Simulation summary

| Formula | Symmetry | Case | Method | Remark | Result | measured |
|---|---|---|---|---|---|---|
| PtFe3 | P4/mmm | - | WC | - | net magnetic moment 2.12 μB per atom | PtFe3 (Cu3Au (L1_2) type, ordered, Pm-3m): saturation moment per atom = 2.2 μB (extrapolated to 0 K, magnetization) |
| TiNb | Pm-3m, cubic | - | PBE | doubtful | mean Fermi velocity 3.733 10⁵ m/s | - |
| ilmenite-type nickel titanium oxide | - | under uniaxial strain of +1.2% in the [1-100] direction | PBE | doubtful | hole mass (harmonic mean over directions) 1.707 m_e | - |
| β-Sn | I41/amd | - | LDA | - | volume 26.7 Å³ per atom | volume = 27.05 Å³/atom (diffraction) |
| AuSbSe2 | C2/m | - | PBE | - | volume 23.9 Å³ per atom | - |
| MnNi$_{9}$Ga$_{2}$ | P4/mmm, tetragonal | - | PBE | - | largest spin moment on one atom 3.060 μB | - |
| VAlO$_{3}$ | R-3, rhombohedral | - | PBE | doubtful: it includes the strain energy of another functional's geometry | formation energy -2.60 eV per atom | - |
| MgGeO$_{3}$ (magnesium metagermanate) | R32, rhombohedral | - | r²SCAN | - | mean electron effective mass 0.33 electron masses | - |
| InTi$_{2}$S$_{4}$I | P4/mmm, tetragonal | - | PBEsol+SOC | doubtful: it includes the strain energy of another functional's geometry | formation energy -0.76 eV per atom | - |
| W3MoSe8 | Imm2 | +1.5% uniaxial strain along [001] | GFN1-xTB (tight binding) | - | hole mass (harmonic mean over directions) 1.263 m_e | - |
| Sc$_{2}$FeAl$_{3}$ | R-3m, rhombohedral | - | PBE | - | volume 17.0 Å³ per atom | - |
| ZrTi$_{2}$SnS$_{8}$ | C2/m, monoclinic | - | PBE+D3(BJ) | - | calculated band gap 0.00 eV | - |